Within r2SCAN, Cu2Ta3NbSb6 in Fmm2 is found to have a calculated electronic band gap of 0.00 eV.
The (100) surface of Ba$_2$OHI in C2/m (12.2 Å film) was studied in HSE06, where its calculated electronic band gap equals 4.08 eV.
The (010) surface of Ti$_2$VSi$_3$ in Amm2 (7.5 Å film) was studied in TASK, where its calculated electronic band gap equals 0.00 eV.
A sheet of SnGeS$_2$Se$_2$ in P2$_1$/m (2 layers) was studied in HSE06, where its calculated electronic band gap equals 1.14 eV.
Within HSE06, the (11$\bar{2}$0) surface of ScO (scandium monoxide) in R$\bar{3}$m (4.9 Å film) is found to have a calculated electronic band gap of 0.00 eV.
Within r2SCAN, the (100) surface of Hf2CrSi2 in P4/mbm (9.6 Å film) is found to have a calculated electronic band gap of 0.00 eV.
Within HISS, the (100) surface of In2PAs in Pmn21 (8.5 Å film) is found to have a calculated electronic band gap of 1.99 eV.
Within HISS, the (100) surface of Li$_2$EuGeS$_4$ in I$\bar{4}$2m (16.2 Å film) is found to have a calculated electronic band gap of 2.43 eV. In experiments on bulk Li2EuGeS4 (I-42m), the band gap is 2.54 eV.
The (11-20) surface of Cd3ZnSTe3 in R3m (4.4 Å film) was studied in LDA, where its calculated electronic band gap equals 2.25 eV.
Within SOGGA, the (10-11) surface of Rh3Sn4 in R-3m (10.5 Å film) is found to have a calculated electronic band gap of 0.00 eV.
MgGa$_2$ in I4/mmm was studied in HSE06, where its calculated electronic band gap equals 0.00 eV.
Within optB88-vdW, Fe$_2$NiAs in I$\bar{4}$ is found to have a calculated electronic band gap of 0.00 eV.
NaCaTlSn in F$\bar{4}$3m was studied in sX-LDA, where its calculated electronic band gap equals 0.15 eV.
L12 zirconium trialuminide was studied in HSE06, where its calculated electronic band gap equals 0.00 eV. Experimentally, ZrAl3 (tetragonal, I4/mmm) has a band gap of 0 eV (a metal, no gap).
The (110) surface of V$_5$Pd in C2/m (11.4 Å film) was studied in r2SCAN, where its calculated electronic band gap equals 0.00 eV.
The (100) surface of SrPtGa$_3$ in Cmcm (6.3 Å film) was studied in HSEsol, where its calculated electronic band gap equals 0.00 eV.
Within r²SCAN+SOC, the (11$\bar{2}$0) surface of TaW$_2$MoP$_4$ in P$\bar{6}$m2 (6.5 Å film) is found to have a calculated electronic band gap of 0.00 eV.
The (110) surface of Sc$_4$GeTe$_4$ in C2/m (3.8 Å film) was studied in PBEsol, where its calculated electronic band gap equals 0.30 eV.
Within HSE12, the (010) surface of PdSe2 in Pa-3 (15.0 Å film) is found to have a calculated electronic band gap of 0.00 eV. Experiment gives bulk PdSe2 (Pbca) a band gap of 0.4 eV (thermal gap).
Within HISS, MgBeZn$_2$Te$_4$ in P3m1 is found to have a calculated electronic band gap of 2.96 eV.
Within r2SCAN, the (110) surface of MgPd$_5$Al$_4$ in P4/mmm (4.3 Å film) is found to have a calculated electronic band gap of 0.00 eV.
Within HSE12s, the (010) surface of In$_2$Al$_2$AsSb$_3$ in P1 (8.8 Å film) is found to have a calculated electronic band gap of 1.33 eV.
Within HSE12s+SOC, the (100) surface of CdHgOSe in Pca21 (16.7 Å film) is found to have a calculated electronic band gap of 0.78 eV.
Within HSE12, the (010) surface of CaPb2Te3 in Immm (16.0 Å film) is found to have a calculated electronic band gap of 1.79 eV.